Within r²SCAN+rVV10, ZrTiFeNiSb2 [P21/m, no. 11] is found to have a shear modulus of elasticity of 51 GPa and a Young's modulus E of 134 GPa.
Within r²SCAN+rVV10, Cs2Pt2In [Immm] is found to have a K0 of 41 GPa.
Ac5Mg2AlSi2N10 [P21/m, no. 11] was studied in DFT-HSE06, where its computed bandgap equals 1.72 eV.
Within DFT-r2SCAN, the tungsten ruthenium silicide WRu15Si16 [Fm-3m, no. 225] is found to have a crystal density of 8.95 g/cm³, a decomposition energy (negative if stable) of 38 meV/atom, a cohesive energy of the solid of 6.13 eV atom⁻¹ and a density of states at the Fermi level of 0.17 per eV per atom.
Within DFT-HSE06, AcSCl [Pnma, no. 62] is found to have a computed minimum direct band gap of 4.27 eV and a computed fundamental gap including spin–orbit effects of 4.09 eV.
the nickel silicide Ni9Si16 [Fm-3m, no. 225] was studied in DFT-r2SCAN, where its K0 equals 166 GPa.
Within r²SCAN+rVV10, TlBiGeTe3 [P-3m1, no. 164] is found to have a total magnetic moment per atom of 0.00 μB per atom.
Within a hybrid's calculation of manganese's light (HSE06 ΔSCF on r²SCAN+U's structure, scaled to measurement), LiMgSbO4 [I-4] is found to have an emission energy Eem of Mn²⁺ of 2.45 eV.
Within DFT-HSE06, the beryllium nickel fluoride BeNiF6 [R-3, no. 148] is found to have a computed bandgap of 3.68 eV.
the tantalum vanadium oxide Ta2VO6 [I41/amd, no. 141] was studied in DFT-HSE06 (remark: the magnetic order is undecided), where its maximum atomic magnetic moment μ_max equals 2.03 μ_B, its μ_0M_s equals 0.29 T and its FM stabilisation energy against the most favourable competing order equals 1 meV per magnetic atom.
Within DFT-r2SCAN, the rubidium tungsten oxide Rb4W4O13 [P4/mmm, no. 123] is found to have a shear modulus of elasticity of 57 GPa and a Young's modulus E of 149 GPa.
Within DFT-r2SCAN, the barium magnesium germanide Ba5Mg18Ge13 [P-62m, no. 189] is found to have a mean atomic volume of 23.3 A^3/atom.